Computed values

paraelectric CDP by vdW-DF-cx => aggregate shear modulus 11.1 GPa, E_iso 28.7 GPa, orientation-averaged Poisson's ratio 0.294, C11 85.7 GPa, C12 11.1 GPa, C13 9.3 GPa
312 MAX phase Ti3GeC2 by AM05 (remark: without LO-TO splitting) => highest phonon wavenumber at q = 0 (without LO–TO splitting) 681 cm⁻¹ [experiment: highest zone-centre phonon = 664 cm⁻¹ (highest Raman-active mode, A1g, Raman spectroscopy)]
tetragonal BaCuSF (barium copper sulfur fluoride) [P4/nmm] by rVV10 => theoretical electronic band gap 1.60 eV [experiment: band gap = 3.2 eV (P4/nmm, 298 K, bulk, undoped)]
hcp Ru [P63/mmc] by revTPSS => C33 718 GPa, C44 209 GPa, C66 215 GPa [experiment: C33 = 624 GPa (hexagonal, single crystal, 298 K), C44 = 185.3 GPa (hcp, single crystal, 173 K), C66 = 187.4 GPa (hexagonal, single crystal, 298 K)]
Ni3V2O8 [Cmce] by revPBE+D3 (remark: D3 may have made this false) => spin moment per Ni atom 1.48 μB [experiment: ordered moment = 2.4 μB (single crystal, for Ni, 0.1 K, single-crystal neutron diffraction)]
triclinic Fe2B2O5 (iron pyroborate) [P-1] by BEEF-vdW => spin moment per Fe atom 3.33 μB
Tl2SnS3 [C2/m] by PBE+D3 (remark: D3 may have made this false) => enthalpy of formation -0.42 eV atom⁻¹
orthorhombic InGdBa2Te5 [Cmc21] by vdW-DF-cx => enthalpy of formation -1.34 eV atom⁻¹
perovskite potassium magnesium trifluoride [Pm-3m] by vdW-DF2 => incompressibility 71 GPa [experiment: bulk modulus = 75.1 GPa (adiabatic)]
monoclinic potassium hexafluoroyttrate by vdW-DF2 => enthalpy of formation -3.64 eV atom⁻¹
Rh2TiSn [I4/mmm] by BLYP => volume per atom 16.6 Å³/atom
orthorhombic GaPd2 [Pnma] by r2SCAN+D4 => lattice parameter a 5.510 Å, lattice constant b 4.047 Å, length of lattice vector c 7.776 Å [experiment: a = 5.493, b = 4.064, c = 7.814 Å (diffraction, on the paper's own axes)]